Computed values

Compound	Space group	Case	Functional	Remark	Result	experiment
CsHgF	P4/nmm, tetragonal	-	PBEsol+D3	-	computed E_gap 0.25 eV	-
Li2Mg2TlGaO6	C2, monoclinic	-	TASK	-	harmonic mean of the directional hole effective masses 1.079 m_0	-
Ge6SiC	Pm, monoclinic	-	vdW-DF3-opt2	-	density of states N(E) averaged over approximately EF ± 0.4 eV 0.155 states/eV per atom	-
CaTiCu2	P4/mmm, tetragonal	-	PBEsol+SOC	-	net spin moment 0.10 μB/atom	-
CaCo2Ge2	I4/mmm	-	WC	-	density of states N(E) averaged over approximately EF ± 0.2 eV 0.442 states/eV per atom	-
AgZnSO4F	C2/c, monoclinic	-	DFT (r2SCAN)	-	formation enthalpy -1.49 eV/atom	-
Mg2La2Pd	I4/mmm	+3% biaxial strain in the (001) plane	vdW-DF-C09	without LO-TO splitting	highest Γ-point phonon frequency 212 cm⁻¹	-
Ga2AlPAs2	P3m1, trigonal	-0.75% isotropic strain within the (0001) plane	OFR2	-	computed E_gap 1.33 eV	-
ScCd2BiO6	R3	-	DFT (LDA)	-	me* 0.24 m_0	-
IrAgCu2	P4/mmm	at 10 GPa	MVS	-	density of states N(E) averaged over approximately EF ± 0.2 eV 0.788 states/eV per atom; mean Fermi velocity ⟨vF⟩ 3.838 10⁵ m/s	-
SrCaNI	P-3m1	-	SG4	-	εs 15.4	-
CoRhAs2	Pmn21, orthorhombic	-	DFT-PBEsol	-	volume 14.2 Å^3/atom	-
LaB2C2	I4/mcm, tetragonal	-	LAK	-	volume 11.9 Å^3/atom	LaB2C2 (P4/mbm): volume 11.55 Å³/atom (diffraction)
TaNbMo3	I4mm, tetragonal	-	SevenNet-0 (machine-learned potential)	-	GH 38.68 GPa; E_VRH 109.9 GPa; single-crystal elastic constant C11 288.0 GPa; single-crystal elastic constant C12 214.7 GPa; single-crystal elastic constant C13 198.2 GPa; single-crystal elastic constant C33 277.5 GPa	-
V2Pd2C	R-3m, rhombohedral	-	hybrid DFT (HSE06)	-	computed E_gap 0.00 eV	-
In6AlP4As3	R3m, rhombohedral	-	hybrid DFT (HSE06)	-	computed Eg (direct) 1.113 eV; harmonic mean of the directional hole effective masses 0.184 m_0	-
CaSrSi	F-43m, cubic	-	HSE12s	-	volume 34.0 Å^3/atom	CaSrSi (Pnma): volume 30.63 Å³/atom (diffraction)
Ba3NF3	P21/m, monoclinic	-	HISS+SOC	-	volume 22.7 Å^3/atom	-
KCs2P	Fm-3m, cubic	-	MN15	-	computed E_gap 1.68 eV	-
NbPt2	Immm	+1% uniaxial strain along [010]	HISS	-	minimum optical phonon frequency ω_min at the Γ point (imaginary modes negative) 108.7 cm⁻¹	-
TaRh	P4/nmm, tetragonal	-	PET-OMat-S (machine-learned potential)	-	bulk modulus 206 GPa	-
In4GaSb5	Imm2	-	DFT-PBEsol	-	GH 22.17 GPa; E_VRH 56.97 GPa; Hill-averaged Poisson ratio 0.285; Vickers hardness (empirical model) 3.347 GPa; longitudinal sound speed in the polycrystalline material 3.606 km s⁻¹; transverse acoustic velocity vT in polycrystalline form 1.978 km s⁻¹	-
cubic double perovskite Ba2ScTaO6	-	-	DD-r²SCANH	-	computed Eg (direct) 5.354 eV	band gap 4.66 eV (powder, diffuse reflectance)
Ni6Ga4AlTl	I4/mmm, tetragonal	-	DFT-PBEsol	without LO-TO splitting	highest Γ-point phonon frequency 250 cm⁻¹	-
CuPt-ordered InAlP2	R3m	at 1.5 GPa	GW (G0W0 from PBEsol)	-	computed E_gap 1.94 eV	Al0.5In0.5P (alloy, F-43m): smallest direct gap 2.61 eV (film, 6e+17 carriers per cm³, p-type cladding layer in laser structure, photoreflectance)
SrCa2Ga4	Immm	-	DFT-PBEsol	-	bulk modulus 43 GPa	-
AcF2I	P-3m1	-2.4% uniaxial strain along [1-100]	HSE06+D3(BJ)	without LO-TO splitting	highest Γ-point phonon frequency 353 cm⁻¹	-
magnesium dioxide (MgO2)	Pa-3, cubic	-1.5% axial strain in the [001] direction	DFT (r2SCAN)	without LO-TO splitting	highest Γ-point phonon frequency 913 cm⁻¹	-
Sr5MgO6	C2/m, monoclinic	+2% isotropic strain within the (100) plane	hybrid DFT (HSE06)	-	computed Eg (direct) 4.814 eV	-
sodium bisulfide (NaHS)	P21/m, monoclinic	-	DFT (r2SCAN)	-	average distance from the Na site to its 10 nearest neighbors 2.891 Å	-
Ti2AlN MAX phase	-	-1% isotropic strain within the (0001) plane	DFT-PBEsol	without LO-TO splitting	highest Γ-point phonon frequency 630 cm⁻¹	-
SnGe5S2Te4	Cm	-2% uniaxial strain along [100]	PET-MAD-S 1.6 (machine-learned potential)	doubtful: the cells may differ in a second way, such as a distortion that only some of them made, so their differences needn't come from the stated change	minimum optical phonon frequency ω_min at the Γ point (imaginary modes negative) 27.00 cm⁻¹	-